Computed values

SiH3F3·H2O in No. 4 was studied in r2SCAN+D3, where its atomic volume equals 11.4 A^3/atom. Within r2SCANh, AgF3 in No. 167 is found to have a calculated E_gap of 1.96 eV. Within r2SCAN+rVV10, AlMn3O8Tl in No. 160 (remark: the magnetic order is undecided) is found to have a net spin moment of 0.69 μ_B/atom. TiBe2Si2 in P4/mmm was studied in r²SCAN, where its mass density equals 3.23 g cm⁻³, its E_hull (compound itself excluded from the hull) equals 341 meV per atom, its E_coh equals 4.33 eV/atom and its total density of states (TDOS) at E_F equals 0.37 per eV per atom. F6GeLiNa in No. 149 was studied in PBE0, where its calculated E_gap equals 9.62 eV. Within r²SCAN, In2MgS4 in No. 82 is found to have an enthalpy of formation of -1.01 eV/atom. GaLiMn4Se6 in No. 173 was studied in HSE06, where its calculated E_gap equals 2.68 eV. Within r²SCAN, CoZrN in P4/nmm is found to have an atomic volume of 12.1 A^3/atom. Ta2CrCAs in Cmcm was studied in r²SCAN, where its enthalpy of formation equals -0.47 eV/atom. Within r²SCAN, BCa2GdO5 in No. 12 is found to have a net spin moment of 0.00 μ_B/atom. O3PbTi in No. 148 was studied in r2SCANh, where its atomic volume equals 16.5 A^3/atom. As measured, O3PbTi (P4mm) has a volume of 12.66 Å³/atom (90 K, diffraction). Cs3Ag3F13 in P1 was studied in r²SCAN, where its mass density equals 4.30 g cm⁻³, its E_hull (compound itself excluded from the hull) equals 20 meV per atom and its E_coh equals 2.98 eV/atom.